Simulation summary

At the DFT (PBEsol) level, orthorhombic TiW6 (Fmmm, no. 69) shows a formation energy of -0.03 eV/atom.

According to PBE+D3(BJ), rhombohedral antimony telluride (R-3m, no. 166) (P = 1.5 GPa) has a volume of 30.5 Å³/atom. Experimentally, Sb2Te3 (R-3m) at ambient pressure has a volume of 31.97 Å³/atom (302 K, diffraction).

At the PW91 level, rhombohedral MnP2FeO6 (R3, no. 146) shows a largest spin moment on one atom of 4.426 μB.

At the r2SCAN meta-GGA level, tetragonal bismuth tantalate (P-4m2, no. 115) shows a calculated band gap of 1.41 eV. As measured, BiTaO4 (phase not stated) has a band gap of 2.6 eV.

According to DFT-LDA, monoclinic Fe2Ta4S5Se5 (Cm, no. 8) (ferromagnetic order) has a net magnetic moment of 0.00 μB/atom.

According to PET-MAD-S 1.6 (machine-learned potential), SrSn2 (P4332) has a volume of 34.6 Å³/atom.

At the r2SCAN meta-GGA level, triclinic Si3GeN4SeO (P1, no. 1) ((100) biaxial strain, ε = +1.5%) shows a longest distance from Se to its first shell of neighbours of 2.290 Å and a strain normal to the (100) plane of -0.517 %.

According to r2SCAN meta-GGA, monoclinic AgCu4NiSn2 (Pm, no. 6) has a lattice constant a of 4.831 Å, a lattice constant b of 4.354 Å, a lattice constant c of 5.540 Å, a density of 9.381 g/cm³, a mean distance to the nearest neighbour of 2.628 Å and a β of the conventional cell of 90.79 °.

At the HSE06@PBE level, a sheet of ZrSSe (-1.5% biaxial strain in its plane) shows a calculated smallest direct gap of 2.335 eV.

According to DFT (PBEsol), tetragonal KLiTe (P4/nmm, no. 129) ((001) biaxial strain, ε = -1.5%) has a volume of 28.6 Å³/atom. When unstrained KLiTe (P4/nmm) is measured, the volume is 30.12 Å³/atom (diffraction).

At the DFT (PBE) level, cubic Mg3PCl3 (Pm-3m, no. 221) shows a mean electron effective mass of 0.35 m_e.

At the PBE+U level, MnV2O6 (C2/m) shows a calculated band gap of 1.47 eV.